Simulation summary

crystal & theory & mean atomic volume [Å^3/atom] & measured \\
\hline
B1 NaI & SCAN & 33.3 & volume 33.90 Å³/atom (diffraction) \\